Simulation summary

At the HSE06+BSE level, Mg2SnGeO6 (R3, no. 146) shows a RI at 589 nm (incl. excitons) of 1.954.
At the B3LYP level, 4H-SnS2 (P6_3mc, no. 186) ([0001]–[1-100] shear strain: +3.6%) shows a theoretical VBM–CBM gap of 2.68 eV. Measurements on unstrained SnS2 (4-layer polytype, P63mc) find a band gap of 2.22 eV (optical absorption).
At the PET-OMAD-S (machine-learned potential) level, CaY3Pt4Zn2 (C2) shows a lowest Γ-point phonon frequency excluding acoustic modes (imaginary reported as negative) of 72.68 cm⁻¹.
According to DFT (r2SCAN), PdTe5 (P2/m, no. 10) ([100]–[010] shear strain: +1.8%) has a D(E) averaged from about 0.2 eV below to about 0.2 eV above EF of 0.375 states/eV per atom, a strain energy of 0.584 meV/atom and a shearing stress (τ) of 0.385 GPa.